| Crystal | Symmetry | Case | Method | Remark | Result | experiment |
|---|---|---|---|---|---|---|
| rhombohedral ordered Sn0.125Si0.875C | R3m | - | GFN1-xTB (tight binding) | - | hole mass (harmonic mean over directions) 1.430 m_e | - |
| monoclinic Fe7Co | P2/m | +0.8% biaxial strain in the (100) plane | MACE-MPA-0 (machine-learned potential) | - | volume 12.0 Å³ per atom | - |
| tetragonal La4Ni3O10 | - | +0.8% biaxial strain in the (001) plane | PBEsol | - | lattice constant a 3.825 Å; lattice constant c 27.29 Å; density 7.417 g/cm³; mean distance to the nearest neighbour 2.065 Å; shortest distance from La to its first shell of neighbours 2.369 Å; longest distance from La to its first shell of neighbours 2.752 Å | unstrained La4Ni3O10 (Fmmm): density = 7.16 g/cm³ (powder, 298 K, from literature cell parameters, X-ray density); unstrained La4Ni3O10 (I4/mmm): a = 3.843, c = 27.942 Å (single crystal, 301.15 K, single-crystal X-ray diffraction) |
| In6PNAs4 | Pmm2 | - | PBE | - | volume 26.7 Å³ per atom | - |
| Al4PAs3 | Amm2 | - | PBEsol+D3 | - | hole mass (harmonic mean over directions) 0.254 m_e | - |
| tetragonal Sr6CN2Te | P4/mmm | at 2 GPa | HSE06@PBE | - | calculated band gap 0.77 eV | - |
| hexagonal NiMo | P-6m2 | on the lattice of NiFe | WC | - | magnetic moment 0.00 μB per atom | - |
| hexagonal HfNb3N4 | P-6m2 | -0.75% biaxial strain in the (10-10) plane | PBEsol | - | volume 10.5 Å³ per atom | - |
| trigonal LaLuO3 | P3m1 | -0.8% biaxial strain in the (0001) plane | SCAN | - | energy relative to the unstrained cell 1.665 meV/atom; mean in-plane stress, positive in tension -2.290 GPa | - |
| TaSiC2 | P3m1 | P3m1 order with 25% unlike pairs | PBE | - | density of states within about 0.4 eV of the Fermi level 0.311 states/eV per atom | - |
| Ta2Nb2CN3 | P4/mmm | - | PBE | - | density of states within about 0.2 eV of the Fermi level 0.479 states/eV per atom | - |
| trigonal SrCdZnAs2 | P3m1 | +2% biaxial strain in the (0001) plane | HSE06 | - | calculated smallest direct gap 0.701 eV | - |
| delta-H3AlO3 | - | - | LDA | doubtful: it includes the strain energy of another functional's geometry | formation energy -2.07 eV per atom | H3AlO3 (phase not stated): formation enthalpy = -304.9 kcal/mol (291 K, precipitated) |
| LuInScAlO6 | R3 | - | r²SCAN0 | - | calculated smallest direct gap 6.556 eV | - |
| trigonal ordered Cd0.5Hg0.5Te | P3m1 | at 2 GPa | PBEsol | - | volume 33.0 Å³ per atom | - |
| Fe2CoPd | P4/mmm | on the lattice of Fe2CoNi | PBEsol | without LO-TO splitting | highest zone-center phonon 301 cm⁻¹ | - |